* KNaAgBi (space group #129): HSE06 calculated Eg 0.00 eV
* MgGa2As2S4 (space group #166): HSE06 calculated Eg 0.30 eV
* RbAgHfTe3 (space group #63): HSE06 calculated Eg 0.37 eV
* Rb2PdC2 (space group P-3m1): HSE06 calculated Eg 2.44 eV [measured: optical gap = 2.77 eV (at the absorption edge's inflection point, at an unstated temperature, by diffuse reflectance, on a powder)]
* CaMgIn (space group #62): r2SCAN calculated Eg 0.00 eV
* BiAuO2 (space group #12): HSE06 calculated Eg 1.91 eV
* TaNbS6 (space group P-1): evGW0 calculated Eg 0.88 eV
* MgZrPt2 (space group #225): r2SCAN calculated Eg 0.00 eV
* Na2Li2BaP2 (space group #166): r2SCAN+rVV10 calculated Eg 1.25 eV
* Na4BaAs2Se (space group #140): HSE06 calculated Eg 0.00 eV
* Lu2MgSe4 (space group #227): HSE06 calculated Eg 2.27 eV
* LiZnVO4 (space group #63): r2SCAN calculated Eg 3.37 eV
* ScNiAs (space group #216): HSE06 with spin-orbit coupling calculated Eg 0.68 eV
* YbCl2 (space group Pnnm): r2SCAN calculated Eg 1.13 eV
* Hg3(BO3)Cl (space group #160): r2SCAN+rVV10 calculated Eg 2.31 eV
* NaMgAlF6 (space group Imma): r2SCAN calculated Eg 7.29 eV